First-principles data

## W2SiGe [Pmmm]
r2SCAN results
atomic volume: 14.9 Å³ per atom

## La2MnSb4 [P-4m2]
PBEsol results
atomic volume: 27.6 Å³ per atom

## WSe3 [P4/ncc], -1% biaxial strain in the (001) plane
PBE+D3(BJ) results
atomic volume: 27.7 Å³ per atom

## PbSb2O6 [P-31m], +0.8% biaxial strain in the (10-10) plane
rev-vdW-DF2 results
atomic volume: 15.7 Å³ per atom
expt.: unstrained PbSb2O6 (P-31m): volume 14.49 Å³/atom (diffraction)

## LaMn2Li3 [P6/mmm]
PBEsol results
remark: not the ground state
atomic volume: 18.7 Å³ per atom

## 2H-YCuO<sub>2</sub>
vdW-DF results
atomic volume: 16.3 Å³ per atom

## HfTiGe<sub>2</sub>Si<sub>2</sub> [No. 5], -1.2% (001) biaxial strain
PBEsol results
atomic volume: 15.3 Å³ per atom

## InBi [No. 59]
PBE+D4 results
atomic volume: 29.7 Å³ per atom
expt.: InBi (P4/nmm): volume 29.88 Å³/atom (diffraction)